Ce4Mn4SiGe3 [I4mm] (at 20 GPa) was studied in MACE-MPA-0 (machine-learned potential) (remark: without LO-TO splitting), where its maximum zone-center phonon frequency (no LO-TO splitting) equals 413 cm^-1.

Within PBEsol, Sb<sub>4</sub>AlNAs<sub>4</sub> [I-4, #82] (+1% uniaxial deformation along [110]) (remark: without LO-TO splitting) is found to have a maximum zone-center phonon frequency (no LO-TO splitting) of 383 cm^-1.

Cd<sub>4</sub>Zn<sub>2</sub>Al [I4/mmm, #139] was studied in MACE-MPA-0 (machine-learned potential) (remark: doubtful: it relaxed to a cell whose proportions differ from the given one's by over 8%; without LO-TO splitting), where its maximum zone-center phonon frequency (no LO-TO splitting) equals 223 cm^-1.

LaSc<sub>2</sub>O<sub>4</sub>I [P4/mmm, #123] was studied in PBEsol (remark: without LO-TO splitting), where its maximum zone-center phonon frequency (no LO-TO splitting) equals 545 cm^-1.

Measurements on Sb (R-3m) find a highest zone-centre phonon of 150.8 cm⁻¹ (single crystal, 290 K, femtosecond pump-probe reflectivity). A7 Sb was studied in HSE12 (remark: without LO-TO splitting), where its maximum zone-center phonon frequency (no LO-TO splitting) equals 173 cm^-1.

Within CHGNet 0.3.0 (machine-learned potential), FeSi-type RuSi [P2<sub>1</sub>3, #198] (-1.5% uniaxial deformation along [001]) (remark: without LO-TO splitting) is found to have a maximum zone-center phonon frequency (no LO-TO splitting) of 209 cm^-1.

InAl<sub>2</sub>NAs<sub>2</sub> [P3m1, #156] (biaxially strained by -1% in the (0001) plane) was studied in PBEsol (remark: without LO-TO splitting), where its maximum zone-center phonon frequency (no LO-TO splitting) equals 672 cm^-1.

Within PET-MAD-S 1.6 (machine-learned potential), Sb<sub>2</sub>B<sub>3</sub>P<sub>4</sub>As [R3m, #160] (lattice parameters set to Al<sub>2</sub>B<sub>3</sub>P<sub>4</sub>As values) (remark: without LO-TO splitting) is found to have a maximum zone-center phonon frequency (no LO-TO splitting) of 906 cm^-1.

Pt<sub>7</sub>Ni<sub>2</sub> [P-31m, #162] (biaxially strained by +0.8% in the (11-20) plane) was studied in MEAM (force field) (remark: without LO-TO splitting), where its maximum zone-center phonon frequency (no LO-TO splitting) equals 193 cm^-1.

In<sub>2</sub>SnS [I-42d, #122] (+2.25% uniaxial deformation along [110]) was studied in PET-OMat-S (machine-learned potential) (remark: without LO-TO splitting), where its maximum zone-center phonon frequency (no LO-TO splitting) equals 206 cm^-1.

Within PET-OMat-S (machine-learned potential), HfPtNiGa [P-6m2] (remark: without LO-TO splitting) is found to have a maximum zone-center phonon frequency (no LO-TO splitting) of 227 cm^-1.

La2BiSb2 [Immm] was studied in PBEsol (remark: without LO-TO splitting), where its maximum zone-center phonon frequency (no LO-TO splitting) equals 147 cm^-1.

When Ba2CdWO6 (Fm-3m) at ambient pressure is measured, the highest zone-centre phonon is 845 cm⁻¹ (powder, Raman). Ba2CdWO6 [I4/m] (at 4 GPa) was studied in SevenNet-l3i5 (machine-learned potential) (remark: without LO-TO splitting), where its maximum zone-center phonon frequency (no LO-TO splitting) equals 796 cm^-1.

CaLi [Pm-3m, #221] was studied in PBEsol (remark: without LO-TO splitting), where its maximum zone-center phonon frequency (no LO-TO splitting) equals 263 cm^-1.

Sc<sub>2</sub>BAlN<sub>4</sub> [P3m1, #156] was studied in r2SCAN (remark: without LO-TO splitting), where its maximum zone-center phonon frequency (no LO-TO splitting) equals 1135 cm^-1.

Ba<sub>2</sub>CrO<sub>4</sub> [I4/mmm, #139] was studied in r2SCAN (remark: without LO-TO splitting), where its maximum zone-center phonon frequency (no LO-TO splitting) equals 481 cm^-1.